Q: What does GGA-PBEsol give for YSc₂GaN₄ (Cmmm)?
A: The bulk modulus is 195 GPa.

Task: estimate the DFT-LDA result for In4P3Sb (P-43m).
Answer: bulk modulus 63 GPa

Q: What does GGA-PBEsol give for B₃NP₂ (Imm2)?
A: The bulk modulus is 207 GPa.

Q: What does GGA-PBEsol give for HfNbC₂ (P4/mmm)?
A: The bulk modulus is 285 GPa.

Q: What does GGA-PBEsol give for NaNCO (R3m) (+2% biaxial strain in the (11-20) plane)?
A: The bulk modulus is 22 GPa.

Task: estimate the GGA-PBEsol result for beta-LiAl (Fd-3m).
Answer: bulk modulus 50 GPa

Task: estimate the GGA-PBEsol result for B2 rhodium aluminide (Pm3̄m).
Answer: bulk modulus 213 GPa

Task: estimate the GGA-PBEsol result for anti-CdCl2-type Cs2O (R-3m) (at 3 GPa).
Answer: bulk modulus 31 GPa

Q: What does GGA-PBEsol give for Al₃NP₂ (P3m1)?
A: The bulk modulus is 102 GPa.

Task: estimate the GGA-PBEsol result for half-Heusler LuPtSb.
Answer: bulk modulus 115 GPa

Q: What does GGA-PBEsol give for Hf4C3N (Pm-3m)?
A: The bulk modulus is 265 GPa.

Q: What does r2SCAN meta-GGA give for omega-phase hafnium metal?
A: The bulk modulus is 112 GPa.
Experiment gives Hf (hcp, P63/mmc) a bulk modulus of 109 GPa (polycrystal, 298 K).

Task: estimate the GGA-PBEsol result for Y₃Ag₂Ir (P3̄m1).
Answer: bulk modulus 96 GPa

Task: estimate the GGA-PBEsol result for cubic boron monoarsenide (F4̄3m).
Answer: bulk modulus 141 GPa
In the lab, it shows a bulk modulus of 148 GPa (zinc blende).

Q: What does GGA-PBEsol give for fcc Ir (Fm-3m) (at 12 GPa)?
A: The bulk modulus is 449 GPa.
Experimentally, Ir (fcc, Fm-3m) has a bulk modulus of 339 GPa (high-pressure powder XRD).

Task: estimate the GGA-PBEsol result for pyrite FeS2 (Pa-3).
Answer: bulk modulus 183 GPa
In the lab, it shows a bulk modulus of 147.4 GPa (pyrite, isotropic polycrystalline average).

Task: estimate the GGA-PBEsol result for Zn₂SSe (P4̄m2).
Answer: bulk modulus 72 GPa

Q: What does GGA-PBEsol give for TiNb₃H₈ (Pm3̄m)?
A: The bulk modulus is 181 GPa.

Task: estimate the PET-OMAD-S (machine-learned potential) result for ZrNi₂Si₂ (Fmmm).
Answer: bulk modulus 168 GPa

Task: estimate the GGA-PBEsol result for zinc-blende indium(III) antimonide.
Answer: bulk modulus 43 GPa
As measured, InSb (F-43m) has a bulk modulus of 46.9 GPa.

Task: estimate the GGA-PBEsol result for zinc-blende ZnO (+2.4% uniaxial strain along [110]).
Answer: bulk modulus 143 GPa
Experiment gives ZnO (wurtzite, P63mc) a bulk modulus of 142.6 GPa (x-ray diffraction under pressure).

Task: estimate the GGA-PBEsol result for half-Heusler titanium nickel stannide.
Answer: bulk modulus 138 GPa
When it is measured, the bulk modulus is 124.9 GPa.

Task: estimate the PET-OMAD-S (machine-learned potential) result for RuPtAgGa (F-43m).
Answer: bulk modulus 198 GPa

Task: estimate the r2SCAN meta-GGA result for TiWRuAl (F4̄3m).
Answer: bulk modulus 208 GPa